DFT results

Compound, Symmetry, System, Functional, Remark, Cell volume per atom [Å^3/atom], expt.
anatase (titania), -, -2% (001) biaxial strain, DFT-r2SCAN, -, 11, unstrained TiO2 (I41/amd): volume 11.36 Å³/atom (diffraction)
NaMoIn2F6, I4/mmm, -, DFT-HSE06, -, 16, -
monoclinic sulphur, P2₁/c, -, r²SCAN+D3(BJ), -, 25, S (Fddd): volume 25.52 Å³/atom (diffraction)
B2 IrAl, Pm3̄m, -, PET-OMAD-S (machine-learned potential), -, 13, -
rutile-type manganese difluoride, -, -, DFT-PBEsol, -, 13, volume 13.11 Å³/atom (diffraction)
trigonal W₂MoSiC₄, P3m1, -, PET-OMat-S (machine-learned potential), -, 12, -
tetragonal AgCu₂AlTe₄, I4̄2m, -, MACE-MPA-0 (machine-learned potential), -, 29, -
trigonal rubidium lithium molybdate, P31c, +1% (0001) biaxial strain, DFT-HSE06, -, 19, -
rhombohedral HgPtF₆, R3̄, -, AM05, -, 15, -
orthorhombic Co₅Fe₃, Pmmm, -, PET-OMat-S (machine-learned potential), -, 11, -
orthorhombic GaYB₆N₈, Pmm2, under an applied pressure of 1 GPa, GFN1-xTB (tight binding), doubtful: it relaxed to a cell whose proportions differ from the given one's by over 8%, 9, -
tetragonal ordered FrNa₀.₅Li₀.₅S, P4̄m2, -, DFT-PBEsol, -, 28, -
Ti5CuAl4, P4/mmm, -, SevenNet-l3i5 (machine-learned potential), -, 16, -
trigonal ordered PtS₀.₄Se₀.₈Te₀.₈, P3m1, -, rev-vdW-DF2, -, 22, -
monoclinic Y₅HfN₆, C2/m, under an applied pressure of 10 GPa, MACE-MPA-0 (machine-learned potential), -, 13, -
monoclinic PtPd₃P, C2/m, +1% (001) biaxial strain, mBEEF, -, 15, -